crystal & symmetry & theory & heat of formation [eV atom⁻¹] & expt. \\
\hline
Ca2IrIn8 & P4/mmm & r²SCAN & -0.41 & - \\
ScFeSi & Pnma & r²SCAN & -0.61 & - \\
ScTiIrCu & F4̄3m & r²SCAN & -0.61 & - \\
Cd₂Zn₂SF₆ & Fd3̄m & r²SCAN & -2.20 & - \\
Pr₅Ru₃Al₂ & I2₁3 & r²SCAN & -0.39 & - \\
MoTe2 & Pmn21 & r2SCAN+rVV10 & -0.29 & MoTe2 (P21/m): formation enthalpy = -84 kJ/mol (powder, 298.15 K, quoted from O'Hare and Hope) \\
BiHgN & P-1 & r2SCAN+rVV10 & 0.11 & - \\
V₂FeNiIr₂Al₂ & P4̄m2 & r²SCAN & -0.59 & - \\